Simulation summary

compound & space group & case & method & remark & result & experiment \\
\hline
EuGa3Nb12O35F & P1 & - & DFT-r2SCAN & - & formation energy -2.75 eV/atom & - \\
Na$_3$Al$_2$(PO$_4$)$_3$ & Ia-3d & - & DFT-r2SCAN & - & G-modulus 90 GPa; Young's modulus 223 GPa & - \\
TaNbSi4 & P6222 & (11-22) surface & the study of adsorption in BEEF-vdW (on RPBE's structures) & - & σ$_{BEEF}$-vdW(ΔE$_{ads}$(H)) 0.12 eV & - \\
InPS$_4$ & I-4 & - & DFT-HSE06 & - & calculated bandgap 3.46 eV & band gap = 3.44 eV \\
BeSi$_3$As$_2$ & P-4m2 & H interstitial & r2SCAN, against HSE06's band edges & - & E$_C$ − E$_D$ 0.47 eV; distance of the deepest charge transition level from the closer band edge 0.47 eV; energy of the defect's acceptor level (E$_{VBM}$ = 0) 0.72 eV; E$_f$(H_i⁺, E$_F$ = E$_{VBM}$) 1.32 eV & - \\
Ca$_6$MgRh$_2$ & Immm & - & r2SCAN+rVV10 & - & Wulff shape elongation 1.18; Wulff shape flatness 1.01; largest {hkl} Wulff area fraction 23 %; ⟨γ⟩_Wulff 0.72 J/m2; formation energy ΔE$_f$ for a 5 nm crystallite -0.077 eV/atom; sphericity Ψ of the equilibrium particle shape 0.96 & - \\
TiMnSi & Pnma & - & DFT-r2SCAN & - & magnetic moment per atom 0.00 μ_B/atom & - \\
Li$_2$Hf$_2$Ti$_2$O$_9$ & P-3c1 & - & DFT-r2SCAN & - & formation energy -3.26 eV/atom & - \\
(SF6)(F2) & C2/m & - & r2SCAN+rVV10 & - & magnetic moment per atom 0.00 μ_B/atom & - \\
Li$_2$ZnGeSe$_2$S$_2$ & Pc & - & r2SCAN+rVV10 & - & mass density 3.64 g/cm^3; signed distance to the hull of all other phases (positive above) 0 meV atom⁻¹; atomization energy per atom 3.53 eV/atom & - \\
W$_2$Pt$_2$C & P-3m1 & - & DFT-r2SCAN & - & mass density 18.39 g/cm^3; signed distance to the hull of all other phases (positive above) 268 meV atom⁻¹; atomization energy per atom 6.99 eV/atom; density of states at the Fermi level 0.47 per eV per atom & - \\
MgNiHg$_4$ (010) & Cmmm & slab: large & RPBE & relaxed again to a volume 10% larger than its try's & RPBE ΔE$_{ads}$(*O) 1.73 eV; *OOH adsorption energy ΔE from RPBE 4.12 eV; E$_{ads}$(O) − E$_{ads}$(OOH) (RPBE) -2.39 eV & - \\